First-principles data

Ti2RuCu [P4/mmm], (110) surface, 4.3 Å film
functional: DFT-r2SCAN
WF: 4.23 eV

ScInSb2Te6, neutral Te monovacancy (VTe) (site 6 of 6) in a sheet, 20-atom supercell
functional: DFT-PBE
remark: doubtful
WF: 4.70 eV

ReFe3 [P63/mmc], (0001) surface, 6.0 Å film
functional: DFT-PBE
remark: doubtful
WF: 5.03 eV

TiMoSi2, film with its surfaces parallel to the (100) planes, approximately 8 Å thick, indexed in the ordered unit cell, with Zr on the outermost Ti sites
functional: PBE+rVV10L
WF: 3.92 eV

Th2SiGe [Pmc21], (010)-oriented surface, film thickness 17.6 Å
functional: DFT-r2SCAN
WF: 3.34 eV

PbSi3C3Sn, nanosheet
functional: DFT-r2SCAN
remark: doubtful
WF: 4.74 eV

HfZr2N3 [I4/mmm], (001)-oriented surface, film thickness 6.9 Å
functional: DFT (LDA)
WF: 2.51 eV

MgLuLi2 [Fm-3m], (110) surface, 5.0 Å film
functional: DFT-PBE
WF: 3.10 eV

bcc Au, (111)-oriented surface, film thickness 17.8 Å
functional: PBE+SOC
WF: 4.84 eV
observed: Au (Fm-3m): work function = 5.31 eV ((111) face)

YNi2B2C [I4/mmm], (100)-oriented surface, film thickness 7.1 Å
functional: DFT-PBE
WF: 4.09 eV

PtPdGeSi [Pmc21], (010)-oriented surface, film thickness 6.1 Å
functional: MS2
WF: 4.33 eV

SnGe [P-6m2], (0001)-oriented surface, d_slab = 14.4 Å, hydrogen termination
functional: DFT (LDA)
WF: 4.18 eV

Co4Pd3, film with its surfaces parallel to the (100) planes, ≈10-Å-thick layer, film plane {211} in the underlying cubic frame, outermost Pd exchanged for Ni
functional: DFT-PBEsol
WF: 4.66 eV

FeRu [Fd-3m], (001)-oriented surface, film thickness 5.5 Å
functional: optB88-vdW
remark: not the ground state
WF: 4.56 eV

TiAu2, film with its surfaces parallel to the (001) planes, roughly 13 Å in thickness, outermost Au sites occupied by Ag
functional: DFT-PBEsol
WF: 4.65 eV

MoGe2 [Pnma], (001)-oriented surface, film thickness 12.8 Å
functional: DFT (LDA)
WF: 3.97 eV